Relaxed structures from a DFT study of N on O's site in LaAlO3 (R-3c)

They can include metastable forms and reference structures, such as a clean host or a free molecule. Learned potentials proposed many of the starting structures, and made any amorphous part.

A periodic cell (Al40La40NO119, charge +3), relaxed in r2SCAN:
200
Lattice="-2.6844 -4.6495 13.1107 8.0532 7.7492 8.7405 -13.4219 1.5498 4.3702" pbc="T T T"
La -0.291 -0.116 3.173
O -2.832 -0.087 3.33
O 1.34 1.822 3.505
Al -8.067 1.55 4.372
Al -2.72 1.537 4.365
O 2.867 3.24 5.344
O -6.7 0.754 5.418
O -1.315 0.765 5.392
La -5.369 3.088 5.45
O -2.579 3.133 5.384
O -12.039 0.843 5.544
La -0.08 3.118 5.514
O -4.002 0.846 5.572
O 1.384 0.836 5.635
O -9.431 0.95 5.69
Al -5.372 -0.026 6.542
Al -0.09 -0.071 6.572
Al -2.703 4.636 6.555
Al 2.693 4.668 6.56
O -9.43 3.691 7.395
O -6.789 -0.874 7.517
O -1.433 -0.908 7.52
O 1.306 3.734 7.492
O -4.081 3.774 7.517
La -7.935 1.508 7.629
La -2.713 1.528 7.646
O -4.093 -0.798 7.693
O -5.483 1.485 7.707
O -0.125 1.469 7.676
O -1.392 3.835 7.688
O -6.765 3.859 7.72
O 3.988 3.852 7.685
O 2.526 6.126 7.744
La 5.365 6.21 7.659
O -9.521 -0.617 7.758
N -11.679 2.119 8.622
Al -2.709 -1.571 8.735
Al -8.076 -1.541 8.742
Al -5.352 3.091 8.74
Al 0.002 3.07 8.73
Al -10.332 3.337 8.822
O -3.946 2.33 9.749
O 0.131 4.685 9.734
O -1.322 -2.356 9.777
O -13.327 0.032 9.758
O -7.914 0.036 9.774
La -5.375 -0.018 9.831
O -2.555 0.028 9.762
La -0.008 -0.021 9.827
O 1.394 2.305 9.755
O -9.243 2.357 9.767
La -2.679 4.622 9.824
La 2.661 4.631 9.828
O -5.254 4.698 9.767
O -1.32 6.962 9.791
O 4.015 6.955 9.792
O -4.008 -2.219 9.949
La -10.768 -0.117 9.904
La -7.889 4.722 9.894
O 6.672 7.019 9.864
O -6.611 2.396 9.98
O -1.274 2.379 9.964
O 1.341 7.091 9.965
Al -8.028 1.539 10.931
Al -2.691 1.526 10.918
Al 2.668 1.53 10.936
Al 5.29 6.143 10.896
Al -5.331 6.204 10.941
Al -0.02 6.181 10.921
O -9.473 0.693 11.874
O -4.112 0.673 11.858
O 1.261 0.672 11.879
O -6.725 5.336 11.932
O -1.383 5.276 11.87
O 3.963 5.29 11.898
La -8.064 -1.554 12.016
La -2.714 -1.559 11.971
La -5.356 3.072 12.027
La -0.006 3.074 12.012
La -2.688 7.736 11.961
La 2.659 7.74 12.013
O -10.873 -1.603 12.068
O -5.513 -1.623 12.089
O -0.149 -1.61 12.078
O -6.791 0.739 12.09
O -1.437 0.722 12.128
O -12.16 0.753 12.067
O -8.156 3.043 12.098
O -2.823 3.016 12.083
O 2.535 3.027 12.084
La -10.691 3.099 12.117
O -4.056 5.399 12.062
O 1.285 5.413 12.063
O -5.433 7.684 12.122
O -0.185 7.675 12.136
Al -10.757 -0.01 13.111
Al -5.392 -0.002 13.097
Al -0.003 -0.024 13.116
Al -8.061 4.634 13.121
Al -2.68 4.619 13.087
Al 2.668 4.621 13.101
O -7.937 -3.056 14.106
O -2.62 -3.052 14.131
O -9.353 -0.778 14.133
O -3.985 -0.718 14.115
O -10.622 1.583 14.133
O -5.267 1.604 14.109
O -1.31 3.84 14.127
O -7.97 6.221 14.124
O -2.53 6.213 14.089
O 2.786 6.225 14.128
La -5.441 -3.116 14.155
La -8.052 1.527 14.205
La 2.685 1.535 14.193
La -2.703 1.562 14.179
O 0.106 1.561 14.156
O 4.047 3.849 14.15
O -6.671 3.89 14.172
La -5.415 6.135 14.179
La 5.314 6.148 14.206
La 0.034 6.154 14.168
O -12.047 -0.693 14.322
O -6.663 -0.698 14.338
O -9.371 3.939 14.311
O -3.982 3.952 14.326
O 1.36 3.961 14.317
O -1.257 -0.81 14.433
Al -2.814 -1.541 15.207
Al -2.701 7.6 15.19
Al -13.43 -1.563 15.278
Al -8.071 -1.568 15.288
Al -5.379 3.073 15.293
Al -0.024 3.109 15.282
O -9.456 -2.465 16.236
O -4.113 -2.424 16.228
O -14.797 -2.438 16.294
O -6.766 2.209 16.259
O -1.407 2.216 16.261
O -4.06 6.898 16.267
O -6.784 -2.356 16.437
O -12.136 -2.337 16.444
La -10.739 -0.009 16.379
La -5.407 -0.012 16.394
La 0.016 0.123 16.369
O -4.071 2.239 16.418
O 1.273 2.339 16.445
La -8.063 4.618 16.392
La -2.716 4.596 16.402
O -0.202 4.641 16.423
La 2.671 4.636 16.392
O -6.778 6.926 16.4
O -2.728 -0.188 16.503
O -8.195 -0.071 16.462
O -9.461 2.304 16.451
O -5.467 4.572 16.47
O 5.209 4.572 16.458
Al -8.062 1.537 17.482
Al -2.685 1.516 17.489
Al 2.68 1.554 17.49
Al -5.383 6.183 17.481
La -13.447 -1.539 18.456
O -10.562 -1.499 18.467
O -12.01 0.774 18.492
O -6.663 0.767 18.508
O -1.294 0.795 18.53
O -7.923 3.137 18.494
O -2.59 3.142 18.482
O 2.829 3.159 18.475
O -3.999 5.421 18.53
O 1.357 5.396 18.509
La -5.382 3.077 18.573
La -0.011 3.107 18.585
O -3.976 0.827 18.69
O -9.339 0.877 18.719
O 1.385 0.928 18.721
O -6.693 5.514 18.684
O -1.331 5.525 18.679
Al -10.72 -0.01 19.645
Al 2.673 4.634 19.649
Al -8.069 4.626 19.66
Al -2.703 4.62 19.667
O -9.447 3.733 20.629
O 1.302 3.742 20.637
O -4.075 3.76 20.639
La -8.043 1.548 20.75
O -5.494 1.483 20.821
La -2.697 1.538 20.766
O -6.757 3.862 20.802
O -1.392 3.856 20.786
O 3.99 3.856 20.776
La -5.398 6.165 20.762
O -10.9 1.472 20.857
Al -5.374 3.083 21.843
Al -0.03 3.081 21.849
Al 5.355 3.095 21.842
O -9.352 2.323 22.921
La -8.064 4.639 22.934
La -2.695 4.641 22.931
O -5.249 4.681 22.877
O -6.673 2.415 23.053

A periodic cell (Al40La40NO119, atomic moments summing to 0.7 μB), relaxed in r2SCAN:
200
Lattice="-2.6844 -4.6495 13.1107 8.0532 7.7492 8.7405 -13.4219 1.5498 4.3702" pbc="T T T"
La -5.37 -0.001 3.28
O -2.844 0.001 3.276
La -0.022 0.01 3.253
O -1.267 2.187 3.272
O 1.408 2.525 3.301
Al -8.055 1.553 4.377
Al -2.687 1.553 4.37
La -2.681 -1.549 5.462
O -6.794 0.635 5.47
O -1.421 0.636 5.457
O -9.483 0.93 5.485
O -4.107 0.916 5.462
O 1.265 0.911 5.452
O -7.884 3.104 5.458
La -5.37 3.101 5.464
O -2.521 3.102 5.46
La -0.002 3.106 5.456
O 2.851 3.113 5.466
Al 0.006 -0.004 6.547
Al -5.363 -0.003 6.556
Al 2.684 4.652 6.557
O -1.257 -0.916 7.642
O -9.291 -0.689 7.623
O -3.937 -0.634 7.645
O -0.155 1.55 7.64
N -10.878 1.552 7.645
La -2.678 1.551 7.644
O -9.319 3.719 7.641
O -3.946 3.733 7.644
O 1.424 3.733 7.646
O -1.262 4.015 7.647
O 4.108 4.01 7.65
La 5.365 6.195 7.644
O -6.617 -0.921 7.653
La -8.043 1.531 7.662
O -5.526 1.546 7.651
O -6.633 4.008 7.651
Al -2.681 -1.55 8.737
Al -5.365 3.098 8.741
Al 0.003 3.1 8.736
Al -10.736 3.129 8.758
O -1.42 -2.463 9.827
O -4.105 -2.183 9.833
O -13.252 0.001 9.828
La -10.709 0.008 9.831
O -7.901 0.008 9.821
La -5.364 -0.001 9.834
O -2.518 0 9.83
La 0.005 0.001 9.828
O -4.1 2.186 9.83
O 1.264 2.186 9.832
O -6.781 2.463 9.841
O -1.419 2.465 9.829
La -8.05 4.641 9.838
O -5.204 4.65 9.83
La 2.684 4.649 9.834
La -2.681 4.65 9.831
O 0.166 4.651 9.829
O -1.421 6.837 9.833
O 3.942 6.835 9.835
O 1.26 7.121 9.842
O 6.624 7.118 9.83
O -9.458 2.227 9.883
Al -5.367 -3.099 10.926
Al -8.045 1.554 10.938
Al -2.681 1.55 10.923
Al 2.686 1.55 10.927
Al -5.371 6.2 10.92
Al -0.001 6.199 10.928
Al 5.366 6.198 10.923
O -3.947 -3.728 12.022
O -10.896 -1.554 12.024
La -8.053 -1.552 12.021
O -5.531 -1.55 12.019
La -13.415 -1.548 12.013
La -2.686 -1.548 12.012
O -0.164 -1.546 12.011
O -9.306 0.628 12.023
O -3.943 0.635 12.016
O 1.425 0.633 12.016
O -11.992 0.915 12.014
O -6.625 0.908 12.017
O -1.259 0.918 12.014
La -10.726 3.099 12.023
O -8.195 3.094 12.044
La -5.366 3.1 12.019
O -2.845 3.099 12.017
La 0.003 3.098 12.016
O 2.524 3.099 12.02
O -6.63 5.283 12.015
O -1.26 5.277 12.01
O 4.108 5.284 12.018
O -3.949 5.566 12.016
O 1.424 5.563 12.018
O -0.173 7.745 12.035
O -5.551 7.755 11.995
La -2.693 7.75 12.013
Al -10.734 0 13.111
Al -5.367 -0.001 13.111
Al 0 0.003 13.107
Al -8.05 4.65 13.115
Al -2.681 4.648 13.106
Al 2.687 4.649 13.111
La -10.74 -3.098 14.206
O -7.889 -3.097 14.202
La -5.374 -3.094 14.198
O -2.515 -3.109 14.216
O -9.476 -0.914 14.208
O -4.107 -0.919 14.196
O -12.158 -0.632 14.205
O -6.791 -0.633 14.207
O -1.427 -0.634 14.194
La 2.685 1.548 14.204
O -10.572 1.552 14.202
La -8.05 1.554 14.207
O -5.205 1.551 14.203
La -2.683 1.555 14.203
O 0.163 1.55 14.2
O -6.785 3.743 14.211
O -1.417 3.737 14.203
O 3.949 3.734 14.202
O -9.474 4.018 14.208
O -4.102 4.015 14.204
O 1.266 4.013 14.204
O -7.892 6.202 14.201
La -5.373 6.194 14.196
O -2.513 6.193 14.188
La 0.007 6.192 14.208
O 2.849 6.199 14.202
O -4.122 8.342 14.155
Al -8.055 -1.55 15.298
Al -13.423 -1.548 15.292
Al -2.688 -1.538 15.297
Al -5.366 3.104 15.299
Al 0.005 3.096 15.296
Al -2.689 7.718 15.277
O -14.689 -2.459 16.383
O -9.317 -2.472 16.387
O -12.004 -2.186 16.392
O -6.634 -2.185 16.39
La -10.738 -0.001 16.39
O -8.217 -0.001 16.392
La -5.373 0.004 16.388
O -2.869 0.019 16.377
La -0.003 0.009 16.387
O -6.63 2.184 16.387
O -1.263 2.185 16.384
O -9.314 2.465 16.39
O -3.947 2.476 16.393
O 1.428 2.451 16.384
La -2.672 4.648 16.392
O -0.143 4.629 16.401
La 2.688 4.643 16.389
O 5.206 4.648 16.387
La -8.049 4.651 16.389
O -5.529 4.653 16.391
O -3.944 6.829 16.382
O -6.63 7.117 16.386
Al 2.686 1.544 17.48
Al -8.053 1.55 17.483
Al -2.688 1.554 17.479
Al -5.364 6.204 17.481
Al 0.009 6.188 17.48
La -13.438 -1.534 18.562
O -12.161 0.636 18.571
O -6.791 0.637 18.574
O -1.425 0.637 18.57
O -9.475 0.919 18.579
O -4.107 0.92 18.577
O 1.263 0.921 18.579
O -7.887 3.102 18.571
La -5.365 3.105 18.572
O -2.518 3.102 18.572
La 0.002 3.099 18.575
O 2.85 3.1 18.572
O -4.102 5.287 18.573
O 1.266 5.288 18.579
O -6.788 5.569 18.575
O -1.415 5.563 18.579
Al -10.738 -0.005 19.664
Al -5.368 0.002 19.665
Al -8.05 4.65 19.665
Al -2.682 4.65 19.667
O -10.906 1.538 20.764
La -8.055 1.547 20.758
O -5.532 1.549 20.76
O -0.166 1.548 20.764
La -2.686 1.55 20.759
O -9.313 3.729 20.755
O -3.946 3.733 20.756
O 1.423 3.731 20.757
O -6.629 4.015 20.757
O -1.263 4.01 20.762
Al -5.369 3.101 21.85
Al -0.002 3.1 21.853
O -9.477 2.176 22.934
O -6.791 2.467 22.943
La -8.052 4.65 22.939
O -5.206 4.651 22.942
Al -8.058 4.643 26.211

A periodic cell (Al40La40NO119, charge +2, atomic moments summing to 0.8 μB), relaxed in r2SCAN:
200
Lattice="-2.6844 -4.6495 13.1107 8.0532 7.7492 8.7405 -13.4219 1.5498 4.3702" pbc="T T T"
O -2.816 0 3.278
La -0.099 -0.006 3.267
O -1.262 2.193 3.283
O 1.431 2.472 3.253
Al -7.922 1.641 4.28
Al -2.699 1.562 4.366
O 1.288 0.84 5.348
O -4.151 0.919 5.435
O -1.435 0.643 5.459
O -6.915 0.685 5.522
La -5.333 3.143 5.468
O -2.546 3.103 5.456
La -0.004 3.1 5.454
O 2.825 3.109 5.469
O -9.912 1.359 6.35
Al -0.001 -0.014 6.526
Al -5.377 0.004 6.554
Al -2.676 4.654 6.558
Al 2.675 4.658 6.562
N -10.756 1.533 7.489
O -6.647 -0.891 7.647
O -1.269 -0.907 7.632
O -9.373 -0.711 7.649
O -3.953 -0.657 7.623
La -2.681 1.549 7.643
O -0.119 1.548 7.604
O -3.941 3.748 7.64
O 1.418 3.743 7.639
O -9.299 3.797 7.649
O -6.624 3.98 7.633
O -1.262 3.996 7.634
O 4.094 4.01 7.639
La 5.36 6.21 7.642
O -5.467 1.546 7.664
La -7.907 1.594 7.744
O 2.508 6.199 7.678
Al -2.686 -1.544 8.73
Al -5.335 3.123 8.748
Al 0.003 3.106 8.723
Al -10.705 3.181 8.727
Al 8.039 7.746 8.746
O -1.414 -2.437 9.831
O -4.102 -2.178 9.84
O -13.274 -0.011 9.806
O -7.905 0.015 9.818
La -5.357 -0.003 9.845
O -2.542 0.014 9.81
La -0.008 0.004 9.815
O -9.481 2.182 9.785
O -4.093 2.223 9.844
O 1.261 2.205 9.819
O -6.773 2.472 9.843
O -1.414 2.463 9.818
La 2.674 4.647 9.821
La -8.047 4.683 9.832
O -5.221 4.677 9.809
La -2.678 4.652 9.826
O 0.155 4.679 9.806
O 3.928 6.856 9.847
O 6.608 7.112 9.827
La -10.742 -0.046 9.894
O -1.422 6.877 9.864
O 1.245 7.168 9.901
Al -5.378 -3.097 10.923
Al -8.06 1.55 10.928
Al -2.685 1.56 10.918
Al 2.674 1.562 10.912
Al -5.38 6.203 10.92
Al -0.021 6.21 10.946
Al 5.351 6.194 10.916
La -2.752 7.746 11.947
O -3.964 -3.751 12.007
O -10.905 -1.553 12.028
O -5.522 -1.553 12.034
La -8.046 -1.548 12.017
La -2.721 -1.538 11.989
O -0.15 -1.528 12.005
O -9.34 0.639 11.991
O -3.958 0.635 11.995
O 1.406 0.663 11.994
O -12.015 0.892 12.008
O -6.645 0.906 12.013
O -1.273 0.915 11.997
La -10.751 3.101 12.015
O -8.234 3.096 12.002
La -5.368 3.103 12.012
O -2.845 3.088 12.044
La -0.004 3.11 11.996
O 2.53 3.108 12.012
O -6.653 5.29 12.001
O -1.275 5.257 11.981
O 4.083 5.31 12.014
O -3.967 5.54 12.009
O 1.396 5.563 12.021
O -5.524 7.745 12.026
La 2.726 7.726 11.991
O -0.264 7.756 12.179
Al -10.739 0.002 13.117
Al -5.371 0.018 13.11
Al -0.005 0.062 13.083
Al -8.076 4.647 13.096
Al -2.683 4.66 13.1
Al 2.678 4.654 13.104
O -2.457 6.288 14.099
O -7.871 -3.069 14.163
La -5.369 -3.083 14.185
O -2.565 -3.088 14.198
O -9.458 -0.888 14.192
O -4.104 -0.879 14.21
O -12.13 -0.66 14.249
O -6.779 -0.603 14.214
O -1.415 -0.634 14.186
O -10.597 1.559 14.185
La -8.057 1.559 14.197
O -5.2 1.589 14.169
La -2.688 1.562 14.192
O 0.129 1.581 14.181
La 2.683 1.562 14.205
O -6.791 3.758 14.186
O -1.419 3.786 14.22
O 3.945 3.771 14.205
O -9.481 4.006 14.194
O 1.271 4.006 14.207
O -4.088 4.065 14.246
La 0.044 6.145 14.211
O -7.931 6.204 14.188
La -5.445 6.167 14.18
O 2.795 6.228 14.183
La 5.351 6.19 14.21
O -4.148 8.345 14.241
Al -13.434 -1.55 15.294
Al -8.035 -1.537 15.275
Al -2.703 -1.533 15.298
Al -5.381 3.104 15.296
Al -0.002 3.103 15.294
Al -2.825 7.524 15.338
O -9.287 -2.487 16.318
O -14.711 -2.441 16.392
O -6.624 -2.188 16.369
O -8.225 -0.018 16.409
La -5.368 0.011 16.38
O -2.832 -0.005 16.396
La 0.011 0.045 16.398
La -10.73 0.055 16.375
O -6.657 2.161 16.351
O -1.282 2.2 16.38
O -9.341 2.441 16.378
O -3.968 2.435 16.39
O 1.408 2.434 16.375
La -8.078 4.645 16.389
O -5.586 4.602 16.428
La -2.671 4.57 16.427
O -0.13 4.63 16.416
O 5.212 4.643 16.405
La 2.678 4.651 16.398
O -4.004 6.713 16.379
O -6.657 7.088 16.377
O -12.06 -2.252 16.503
Al -2.689 1.537 17.487
Al -8.058 1.554 17.473
Al 2.685 1.559 17.474
Al -5.4 6.164 17.489
Al -0.012 6.2 17.482
O -10.574 -1.529 18.523
La -13.504 -1.31 18.483
O -7.908 3.118 18.547
O 2.827 3.12 18.547
O -12.141 0.713 18.558
O -6.779 0.668 18.578
O -1.416 0.651 18.573
O -9.462 0.922 18.586
O -4.098 0.905 18.583
O 1.263 0.919 18.581
La -5.382 3.09 18.575
O -2.534 3.102 18.565
La 0.004 3.11 18.585
O -4.116 5.281 18.593
O 1.269 5.316 18.581
O -1.412 5.549 18.605
O -6.803 5.572 18.595
Al -10.73 0.01 19.661
Al -2.695 4.637 19.674
Al -8.062 4.655 19.664
O -9.324 3.748 20.745
O 1.406 3.73 20.737
O -5.513 1.542 20.782
La -2.69 1.545 20.76
O -10.87 1.556 20.767
La -8.056 1.564 20.756
O -3.954 3.735 20.766
O -6.642 3.993 20.753
O -1.286 4 20.776
La -5.392 6.196 20.753
Al -5.372 3.104 21.847
Al -0.009 3.113 21.858
O -9.472 2.218 22.947
La -8.074 4.663 22.936
O -5.221 4.668 22.94
La -2.694 4.666 22.899
O -6.784 2.476 22.96

A periodic cell (Al16La16NO47, charge +3), relaxed in r2SCAN with forces of up to 0.23 eV/Å left:
80
Lattice="-5.3688 3.0997 8.7405 -5.3688 -3.0997 -8.7405 0 -6.1993 8.7405" pbc="T T T"
La -5.495 -3.042 -5.435
O -4.059 -2.244 -3.386
O -5.218 -4.629 -3.319
O -6.759 -2.41 -3.273
Al -5.363 -3.093 -2.204
La -8.053 -1.556 -1.153
La -5.387 -6.172 -1.124
O -6.634 -3.99 -1.121
O -3.959 -3.727 -1.116
La -2.642 -1.542 -1.089
O -5.534 -1.519 -1.044
Al -8.032 -4.66 -0.003
Al -2.675 -4.582 -0.025
O -1.485 -0.626 1.023
O -5.256 -7.763 1.122
O -6.746 -5.566 1.063
O -4.056 -5.318 1.065
La -5.277 -3.16 1.062
O -7.816 -3.149 1.07
O -2.608 -3.053 1.065
O -9.559 -0.919 1.122
O -4.245 -0.87 1.156
O -7.258 -0.49 1.305
N -8.572 -0.289 2.002
Al -5.354 -6.205 2.176
Al -2.691 -1.538 2.18
Al -7.969 -1.99 2.333
O -5.488 -4.627 3.237
O -1.215 -2.219 3.202
O -6.667 -7.044 3.298
O -3.951 -6.86 3.297
La -8.038 -4.816 3.322
La -2.677 -4.588 3.306
O -9.28 -2.587 3.323
O -3.923 -2.425 3.314
La -5.281 0.047 3.309
O -2.744 -0.002 3.282
O -6.58 -2.101 3.357
Al -2.667 -7.582 4.442
Al -5.352 -3.1 4.384
Al -2.69 1.534 4.389
O -6.826 0.591 5.344
La -5.384 -6.169 5.446
O -6.782 -3.8 5.435
O -1.432 -3.699 5.442
O -7.953 -6.211 5.469
O -2.488 -6.153 5.484
O -9.487 -4.004 5.526
O -4.106 -4.019 5.463
O -5.212 -1.579 5.526
La -2.681 -1.554 5.481
O -4.082 0.862 5.469
La -8.053 -1.61 5.561
Al -2.665 -4.613 6.544
Al -8.041 -4.658 6.562
Al -5.359 0 6.554
O -3.873 -5.547 7.639
O -6.604 -5.313 7.637
O -1.236 -5.232 7.61
La -5.329 -3.059 7.618
O -2.833 -3.077 7.637
O -8.13 -3.039 7.608
O -6.656 -0.819 7.642
O -5.492 1.585 7.63
O -9.284 -5.536 7.701
O -3.965 -0.631 7.7
Al -5.252 -6.107 8.643
Al -0.045 -6.121 8.701
La -8.044 -4.383 9.716
O -5.269 -4.634 9.79
La -2.672 -4.609 9.802
O -6.727 -2.309 9.829
La -5.422 -0.093 9.843
O -4.062 -2.211 9.877
Al -5.374 -3.114 10.925
O -6.715 -4.095 11.938
O -3.991 -3.826 12.022
O -5.52 -1.621 12.077
Al -5.363 -0.017 13.121
La -5.328 -3.071 14.233

A periodic cell (Al40La40NO119, charge +3), relaxed in r2SCAN:
200
Lattice="-2.6844 -4.6495 13.1107 8.0532 7.7492 8.7405 -13.4219 1.5498 4.3702" pbc="T T T"
O -2.804 0.004 3.275
La -0.152 0.04 3.309
O -1.273 2.211 3.292
O 1.438 2.435 3.276
Al -7.957 1.636 4.274
Al -2.716 1.562 4.372
O 1.294 0.809 5.301
O -4.161 0.909 5.423
O -1.434 0.636 5.454
O -6.927 0.66 5.506
La -5.345 3.135 5.459
O -2.559 3.084 5.475
La -0.036 3.117 5.472
O 2.868 3.118 5.512
O -9.927 1.067 5.702
N -11.244 1.269 6.401
Al -0.006 -0.019 6.533
Al -5.382 0.001 6.554
Al -2.69 4.646 6.561
Al 2.682 4.668 6.578
O -1.266 -0.9 7.646
O -3.942 -0.646 7.615
La -2.69 1.55 7.644
O -5.505 1.551 7.64
O -0.111 1.56 7.576
O -9.385 3.674 7.591
O -3.969 3.756 7.642
O 1.414 3.756 7.647
O -6.664 3.977 7.645
O -1.277 3.993 7.645
O -6.626 -0.91 7.658
O -9.281 -0.569 7.725
La -7.966 1.593 7.672
O 4.1 4.04 7.668
La 5.365 6.213 7.657
Al -2.691 -1.545 8.73
Al -5.362 3.107 8.74
Al 0 3.105 8.724
Al -8.044 -1.558 8.758
Al -10.731 3.258 8.813
O -9.531 2.101 9.674
O -1.431 -2.452 9.834
O -4.117 -2.178 9.816
O -13.288 -0.027 9.831
La -5.369 -0.002 9.831
O -2.546 0.003 9.826
La -0.014 0.005 9.813
O -4.108 2.202 9.823
O 1.267 2.199 9.805
O -6.804 2.449 9.816
O -1.415 2.439 9.805
La -2.689 4.64 9.829
O -5.24 4.658 9.831
O 0.148 4.663 9.821
La 2.674 4.653 9.827
O 3.933 6.846 9.848
O 6.615 7.124 9.814
O -7.881 -0.023 9.867
La -8.007 4.691 9.856
O -1.434 6.856 9.863
O 1.241 7.152 9.881
La -10.761 -0.065 9.95
Al -8.066 1.539 10.907
Al -2.692 1.557 10.91
Al 2.677 1.565 10.917
Al -5.363 6.207 10.942
Al -0.019 6.204 10.935
Al 5.365 6.194 10.916
O -8.259 3.116 11.948
La -2.715 7.746 11.945
O -3.958 -3.727 11.983
La -8.05 -1.552 12.017
O -10.895 -1.545 12.008
O -5.528 -1.542 12.011
La -2.712 -1.52 11.982
O -0.138 -1.497 11.975
O -9.346 0.658 11.995
O -3.966 0.65 12.003
O 1.401 0.69 11.996
O -12.005 0.914 11.998
O -6.654 0.93 12.029
O -1.286 0.924 12.013
La -5.368 3.085 12.01
O -2.852 3.098 11.999
La -0.003 3.1 11.991
O 2.543 3.119 11.996
O -6.645 5.3 12.018
O -1.263 5.267 12.004
O 4.108 5.311 12.03
O -3.954 5.55 12.033
O 1.405 5.569 12.023
La 2.723 7.733 11.99
La -10.757 3.109 12.056
O -5.476 7.754 12.081
O -0.251 7.766 12.133
Al -2.737 -4.578 13.075
Al -10.748 0.004 13.116
Al -5.378 0.011 13.105
Al 0 0.075 13.079
Al -8.08 4.647 13.096
Al -2.677 4.617 13.1
Al 2.694 4.646 13.1
O -7.888 -3.084 14.182
La -5.384 -3.074 14.186
O -2.563 -3.088 14.2
O -9.474 -0.895 14.194
O -4.097 -0.89 14.197
O -12.161 -0.647 14.188
O -6.788 -0.634 14.196
O -1.394 -0.648 14.189
La -8.055 1.55 14.192
La -2.694 1.535 14.18
La 2.681 1.55 14.204
O -10.601 1.552 14.197
O -5.22 1.551 14.196
O 0.14 1.56 14.206
O -6.791 3.744 14.17
O -1.419 3.709 14.187
O 3.944 3.758 14.207
O -9.476 3.991 14.185
O -4.099 3.991 14.221
O 1.275 3.99 14.192
La -5.444 6.101 14.204
O -2.467 6.138 14.18
La 0.091 6.124 14.168
O -7.91 6.192 14.21
O 2.791 6.216 14.188
La 5.347 6.177 14.213
O -4.166 8.393 14.247
Al -13.426 -1.541 15.276
Al -8.043 -1.542 15.279
Al -2.687 -1.55 15.293
Al -5.389 3.076 15.292
Al -0.005 3.098 15.285
Al -2.619 7.299 15.443
O -9.274 -2.477 16.353
O -14.683 -2.435 16.406
O -11.993 -2.184 16.391
O -6.624 -2.188 16.368
O -8.216 -0.007 16.391
La -5.368 0.004 16.375
O -2.811 -0.015 16.384
La -10.721 0.062 16.352
La -0.002 0.065 16.39
O -6.663 2.179 16.362
O -1.289 2.21 16.396
O -9.346 2.443 16.389
O -3.977 2.407 16.404
O 1.399 2.44 16.388
La -8.074 4.636 16.396
O -5.552 4.614 16.392
La 2.681 4.641 16.398
O 5.215 4.639 16.393
O -0.168 4.664 16.365
O -3.93 6.724 16.441
O -6.616 7.098 16.365
La -2.687 4.458 16.45
Al -8.06 1.55 17.476
Al -2.69 1.506 17.498
Al 2.678 1.553 17.489
Al -5.386 6.16 17.495
La -13.415 -1.273 18.445
O -10.613 -1.547 18.54
O -1.407 0.63 18.567
O -12.108 0.745 18.558
O -6.775 0.657 18.566
O -9.455 0.899 18.592
O -4.093 0.866 18.58
O 1.265 0.924 18.594
O -7.913 3.101 18.561
La -5.397 3.073 18.585
O -2.549 3.071 18.583
La 0.006 3.1 18.596
O 2.833 3.112 18.555
O -4.134 5.248 18.605
O 1.254 5.275 18.571
O -1.435 5.527 18.565
O -6.811 5.552 18.569
Al -10.734 0.005 19.661
Al -8.066 4.641 19.66
Al -2.698 4.625 19.675
Al 2.674 4.653 19.651
O -9.335 3.728 20.747
O -10.901 1.515 20.801
O -5.518 1.546 20.767
La -2.695 1.541 20.772
La -8.055 1.551 20.758
O -0.178 1.563 20.778
O -3.948 3.735 20.785
O 1.418 3.737 20.755
O -6.646 3.99 20.755
O -1.276 4.009 20.764
La -5.4 6.186 20.757
Al -5.375 3.096 21.849
Al -0.011 3.111 21.858
La -8.066 4.657 22.926
O -5.234 4.651 22.946
La -2.695 4.664 22.907
O -9.464 2.224 22.974
O -6.787 2.46 22.959

A periodic cell (Al16La16NO47, charge +3), relaxed in r2SCAN with forces of up to 0.15 eV/Å left:
80
Lattice="-5.3688 3.0997 8.7405 -5.3688 -3.0997 -8.7405 0 -6.1993 8.7405" pbc="T T T"
La -5.588 -2.964 -5.376
O -5.334 -4.583 -3.356
O -4.052 -2.22 -3.276
O -6.772 -2.278 -3.188
Al -5.35 -3.107 -2.186
O -3.94 -3.909 -1.154
La -8.025 -1.566 -1.196
La -5.392 -6.183 -1.079
O -6.624 -4 -1.108
La -2.695 -1.552 -1.057
O -5.367 -1.632 -0.976
Al -8.026 -4.657 -0.01
O -8.047 -3.02 0.882
O -5.415 -7.709 1.016
La -5.208 -3.201 1.037
O -2.662 -3.057 1.021
O -4.028 -5.388 1.092
O -1.395 -0.664 1.068
O -6.743 -0.546 1.128
O -6.714 -5.348 1.207
O -4.074 -0.775 1.203
O -9.354 -0.807 1.75
Al -7.661 -1.745 1.969
Al -5.334 -6.22 2.194
Al -2.654 -1.555 2.189
O -6.507 -2.435 3.082
O -3.936 -7.174 3.162
O -1.216 -2.327 3.161
N -8.916 -1.127 3.164
O -6.692 -6.982 3.317
La -7.974 -4.746 3.293
La -2.659 -4.594 3.286
O -3.882 -2.434 3.333
La -5.226 0.002 3.303
O -5.234 -4.77 3.404
O -9.27 -2.52 3.368
O -2.722 -0.036 3.374
Al -5.332 -3.114 4.374
Al -0.056 -3.101 4.446
Al -2.702 -7.595 4.484
O -2.701 -6.046 5.347
O -5.415 -1.477 5.346
O -8.112 -6.147 5.429
O -6.81 -3.792 5.394
La -5.365 -6.151 5.516
O -1.46 -3.721 5.462
La -2.695 -1.563 5.501
O -6.824 0.769 5.524
O -4.109 0.885 5.476
O -4.121 -3.811 5.635
La -8.03 -1.591 5.621
O -9.514 -3.883 5.653
Al -8.045 -4.661 6.58
Al -2.691 -4.624 6.569
Al -5.364 -0.012 6.563
O -6.611 -5.446 7.538
O -1.258 -5.448 7.471
O -3.962 -0.849 7.523
O -3.919 -5.559 7.669
O -7.998 -3.149 7.72
La -5.325 -3.104 7.668
O -6.629 -0.86 7.677
O -9.272 -5.586 7.83
O -2.652 -3.191 7.797
O -5.298 1.486 7.832
Al -5.333 -6.187 8.745
Al -0.114 -6.131 8.677
Al -8.004 -1.565 8.76
O -5.303 -4.556 9.731
La -8.025 -4.568 9.812
La -2.712 -4.631 9.832
La -5.382 -0.044 9.832
O -4.048 -2.194 9.871
O -6.739 -2.296 9.956
Al -5.348 -3.104 10.938
O -6.686 -4.127 12.011
O -3.985 -3.902 11.956
O -5.369 -1.621 12.155
Al -2.719 -4.619 13.14
La -5.349 -3.077 14.192
